DFT results

In the lab, bulk Nb (phase not stated) shows a band gap of 0 eV (a metal, no gap).
Task: estimate the r2SCAN result for the (001) surface of Nb (space group Cccm) (7.2 Å film).
Answer: calculated band gap 0.00 eV

Task: estimate the r2SCAN result for ordered Ga1.5Al1.5N2P (space group #156).
Answer: a 3.353 Å and lattice parameter c 16.71 Å

Q: What does r2SCAN give for Sc substituting for Y in YCu4 (space group Fmmm) (1 in 6)?
A: The substitution energy is 0.11 eV.

When Rb2AgTaS4 (Fddd) is measured, the volume is 29.64 Å³/atom (diffraction).
Q: What does HSE06 give for Rb2AgTaS4 (space group Fddd)?
A: The mean atomic volume is 31.2 A^3/atom.

Q: What does SevenNet-l3i5 (machine-learned potential) give for the point defect P_As in As2 Ba1 Cu6 (space group #123) (sublattice concentration 1/8)?
A: The substitution energy is -0.29 eV.

Q: What does HSE06 give for the point defect P_O (3-fold site) in monoclinic hafnium molybdate (space group #15) (sublattice concentration 1/32)?
A: The a is 11.47 Å, the unit-cell parameter b is 8.138 Å, the lattice parameter c is 7.665 Å, the mean shortest interatomic distance from the doping site is 2.332 Å and the change in cell volume per atom is 4.847 %.

Task: estimate the optB86b-vdW result for the (100) facet of Cr1 O4 Ru1 (space group #65) (slab thickness = 12.6 Å) (remark: doubtful: it includes the strain energy of another functional's geometry).
Answer: γ_surf 1.65 J m⁻²

Task: estimate the HSE06 result for Na substituting for Ba (site 1 of 3) in Ba5Ta4O15 (space group P-3m1) (1 in 5).
Answer: calculated E_gap (HOMO-LUMO) 0.000 eV and maximum site-projected spin moment 0.092 μ_B

Task: estimate the r2SCAN result for S1 Te1 W1 (space group #216).
Answer: a 10.29 Å, crystal density 8.385 g/cc, mean nearest-neighbour (NN) spacing 2.529 Å and minimum nearest-neighbour distance 2.368 Å

Q: What does HSE06 give for the point defect Cd_In in indium niobate (space group #13) (sublattice concentration 1/4) (remark: doubtful: it includes the strain energy of another functional's geometry)?
A: The substitution energy is 3.90 eV.

Q: What does PBEsol give for a neutral Pd vacancy in Sc4Pd2Al (space group R-3m) (28-atom cell, from the pure elements)?
A: The ΔE_f is 2.62 eV.

Q: What does optB88-vdW give for As1 Cd1 I1 Sr1 (space group #166)?
A: The effective mass of electrons is 0.12 mₑ.

Q: What does r2SCAN give for a two-dimensional crystal of Bi2 Ge1 S4 (space group #166) (2-layer slab)?
A: The electron affinity (EA) is 5.06 eV.

Q: What does SG4 give for Cu1 Mg3 Y2 (space group #194) (remark: doubtful: it includes the strain energy of another functional's geometry)?
A: The ΔE_f is -0.05 eV per atom.

In experiments on Fe2CoGe (F-43m), a = 5.76 Å (polycrystal, 295 K, X-ray diffraction).
Task: estimate the PBEsol result for Fe2CoGe (space group F-43m).
Answer: a 5.628 Å

Task: estimate the LDA result for the point defect Se_S (3-fold site) in a sheet of scandium sesquisulfide (sublattice concentration 1/21).
Answer: ionization potential (IP) 7.06 eV

Task: estimate the r2SCAN+rVV10+SOC result for the point defect In_Ga in Au1 Ga1 La6 (space group #12) (sublattice concentration 1/4) (remark: doubtful: the cells may differ in a second way, such as a distortion that only some of them made, so their differences needn't come from the stated change).
Answer: DOS near E_F (about ±0.4 eV) 1.173 states/eV per atom

Task: estimate the r2SCAN result for the point defect In_Ag (10-fold site) in Ag8 Ga4 Sr1 (space group #2) (sublattice concentration 1/16).
Answer: substitution energy 0.23 eV

Task: estimate the PBEsol+DMFT result for the point defect Mg_Mo in vanadyl molybdate (space group #85) (sublattice concentration 1/4).
Answer: largest long-lived d-shell local moment in the paramagnetic state 0.010 μ_B and largest equal-time local magnetic moment of any d shell 1.479 μ_B

Q: What does MACE-MPA-0 (machine-learned potential) give for Ga6 Hf10 N1 (space group #162)?
A: The G_H is 76.62 GPa, the Young's modulus E in the Hill approximation is 190.0 GPa, the elastic constant C11 is 238.3 GPa, the elastic constant C12 is 84.81 GPa, the elastic constant C13 is 63.82 GPa and the elastic constant C33 is 202.2 GPa.

Task: estimate the HSE06 result for the point defect Co_Al in Al1 C3 Nb4 (space group #194) (doped with 25% cobalt).
Answer: DOS near E_F (about ±0.4 eV) 0.257 states/eV per atom, spin polarization near E_F -5.36 %, net magnetic moment of the simulation cell (spin only) 2.805 μ_B and maximum site-projected spin moment 2.596 μ_B

Q: What does r2SCAN+rVV10 give for Cd substituting for Ir in Sr4IrO6 (space group R-3c) (1 in 4)?
A: The substitution energy is 0.21 eV.

Task: estimate the r2SCAN result for Pd substituting for Au (10-fold site) in Au2Cu2Sn (space group I4mm) (1 in 10).
Answer: DOS near E_F (about ±0.4 eV) 0.309 states/eV per atom

Task: estimate the r2SCAN result for the point defect Va_Ir^× (site 3 of 3) in In1 Ir4 Sb3 Sr2 (space group #115) (40-atom supercell).
Answer: DOS near E_F (about ±0.4 eV) 0.531 states/eV per atom